{"formula": "LaPtAlSi2", "sg": "I4mm", "xc": "SCAN+rVV10", "volume [Å³ per atom]": 18.6}
{"formula": "orthorhombic ScCuHfS4", "sg": "Imma, no. 74", "xc": "PET-OMAD-S (machine-learned potential)", "volume [Å³ per atom]": 19.3}
{"formula": "tetragonal Ba2FeO2F2", "sg": "I4/mmm, no. 139", "case": "at the lattice parameters of Sr2FeO2F2", "xc": "DFT-PBEsol", "net moment [μB per atom]": 0.44}
{"formula": "hexagonal GaBr2I", "sg": "P63/mmc, no. 194", "case": "(11-20) plane strained biaxially by -0.5%", "xc": "DFT-PBEsol", "remark": "doubtful", "mean electronic relative permittivity": 5.459, "long-wavelength refractive index (mean over directions)": 2.337}
{"formula": "orthorhombic Nb (columbium)", "sg": "Fddd, no. 70", "experimental value": "Nb (Im-3m): volume = 18.07 Å³/atom (diffraction)", "xc": "EAM (force field)", "volume [Å³ per atom]": 18.3}
{"formula": "tetragonal CsRbHg2Bi2", "sg": "P4mm, no. 99", "xc": "r2SCAN-L", "density of states within about 0.2 eV of the Fermi level [states/eV per atom]": 0.411}
{"formula": "orthorhombic CdGePBi", "sg": "I212121, no. 24", "xc": "DFT-HSE06", "volume [Å³ per atom]": 27.9}
{"formula": "tetragonal Ti2CuPd5", "sg": "I4/mmm, no. 139", "xc": "DFT-PBEsol", "remark": "without LO-TO splitting", "top optical phonon [cm⁻¹]": 251}
{"formula": "tetragonal NaMg2AlS4", "sg": "I-42m, no. 121", "case": "(100) plane strained biaxially by -1.2%", "xc": "AM05", "calculated smallest direct gap [eV]": 3.434}
{"formula": "Cd4HgS4Se", "sg": "R3m", "xc": "DFT-HSE06", "volume [Å³ per atom]": 26.3}
{"formula": "N3Cl", "sg": "Cmc21", "xc": "DFT (LDA)", "remark": "without LO-TO splitting", "top optical phonon [cm⁻¹]": 2261}
{"formula": "CaCu", "sg": "Cmcm", "xc": "DFT-PBEsol", "remark": "without LO-TO splitting", "top optical phonon [cm⁻¹]": 201}